Calculated properties

1. AlB2-type TiB2 in P6/mmm: PBEsol+SOC density of states N(E) averaged over approximately EF ± 0.2 eV 0.125 states/eV per atom
2. AlB7N6P2 in Pm: PBE+D3(BJ) shortest bond length from Al to its first coordination sphere 2.565 Å, longest Al–X distance (X = first-shell neighbor) 2.729 Å
3. WNbC in P3m1: WC volume per atom 13.1 A^3/atom
4. W3Ag in P2/m: r2SCAN density of states N(E) averaged over approximately EF ± 0.2 eV 0.612 states/eV per atom
5. Al2NP in Pmc2_1: PBE (remark: doubtful) ⟨ε∞⟩ 7.599, static refractive index n(0) averaged over directions 2.757
6. PtCoNi6 in P4/mmm: PW91 density of states N(E) averaged over approximately EF ± 0.2 eV 1.396 states/eV per atom, spin polarization near the Fermi level -73.46 %, largest local magnetic moment (spin contribution) 1.798 Bohr magnetons
7. Ba2LaAg5Se6 in C2/m: MACE-MPA-0 (machine-learned potential) lowest zone-center optical phonon frequency (negative if imaginary) 27.06 1/cm
8. SbAsSe2Te, sheet: HSE06 calculated minimum vertical band gap 1.103 eV
9. MgBeSe2 in P63mc: PBE elastic modulus C13 32.71 GPa, elastic modulus C33 124.0 GPa, elastic modulus C44 19.26 GPa
10. NbC in P63mc: r2SCAN volume per atom 14.1 A^3/atom [experimental value: NbC (Fm-3m): volume = 11.16 Å³/atom (diffraction)]
11. CoNiRu in Imm2: PBEsol E_f 0.10 eV atom⁻¹
12. La2Y2Lu2O9 in P3m1, ε_[0001] = -1.2%, uniaxial: PBE volume per atom 14.4 A^3/atom
13. FeCoPtNi in Pmmm, (001) plane strained biaxially by +2%, remaining dimensions unchanged: PBEsol net magnetic moment μ 1.40 Bohr magnetons per atom [experimental value: unstrained Fe0.25Co0.25Ni0.25Pt0.25 (alloy, Fm-3m): saturation moment per atom = 1.456 μB (50 K, isothermal magnetization curve)]
14. Ca3PbF8 in Cmmm, -1.5% biaxial strain parallel to (001): PBE volume per atom 14.7 A^3/atom
15. rhombohedral Sb in R-3m, +1% biaxial strain in the (0001) plane: PBE volume per atom 32.1 A^3/atom [experimental value: unstrained Sb (R-3m): volume = 30.14 Å³/atom (diffraction)]
16. Mn2Co2SiGe in Pmc2_1: PBE calculated band gap on the k-point mesh, which may exceed the true gap (0 if below 0.1 eV) 0.00 eV